Simulation summary

CuHg2GaTe2S2 (No. 5) / DFT (PBEsol) / volume: 25.7 Å³ per atom
theta-Ni2Si (No. 194) / hybrid DFT (HSE06) / volume: 10.6 Å³ per atom; vs lab value: volume 10.22 Å³/atom (diffraction)